NaInS2 (R-3m) by evGW0 from r²SCAN -> least direct gap by evGW0 3.67 eV
PtIn6Ge2O9 (Fm-3m) by evGW0 from r²SCAN -> least direct gap by evGW0 3.03 eV
TlAsSe3 (P21, no. 4) by evGW0 from r²SCAN -> least direct gap by evGW0 2.05 eV
wolframite-type magnesium molybdate by evGW0 from r²SCAN -> least direct gap by evGW0 4.84 eV; vs observed: MgMoO4 (C2/m): band gap = 4.97 eV (single crystal, optical absorption edge)
wurtzite lithium chloride by evGW0 from r²SCAN -> least direct gap by evGW0 9.76 eV; vs observed: LiCl (NaCl structure, Fm-3m): band gap = 9.4 eV
GaTiTaO6 (P42nm) by evGW0 from r²SCAN -> least direct gap by evGW0 4.09 eV
Au2GeO3 (P212121, no. 19) by evGW0 from r²SCAN -> least direct gap by evGW0 1.73 eV
Sr2TaO3N (Immm, no. 71) by evGW0 from r²SCAN -> least direct gap by evGW0 2.30 eV
Mg2CdTeSe2 (Cmc21, no. 36) by evGW0 from r²SCAN -> least direct gap by evGW0 3.60 eV
ottemannite tin sesquisulfide by evGW0 from r²SCAN -> least direct gap by evGW0 1.66 eV
La(HCO2)3 (R3m) by evGW0 from r²SCAN -> least direct gap by evGW0 8.79 eV
Hf3ZrO8 (P-1) by evGW0 from r²SCAN -> least direct gap by evGW0 6.30 eV
MgHg2Cd2Te5 (I-4m2, no. 119) by evGW0 from r²SCAN -> least direct gap by evGW0 1.25 eV
HgBeTe2 (I-42d, no. 122) by evGW0 from r²SCAN -> least direct gap by evGW0 2.09 eV
HfZr3O8 (P1) by evGW0 from r²SCAN -> least direct gap by evGW0 6.35 eV
MgSnF4 (C2) by evGW0 from r²SCAN -> least direct gap by evGW0 6.45 eV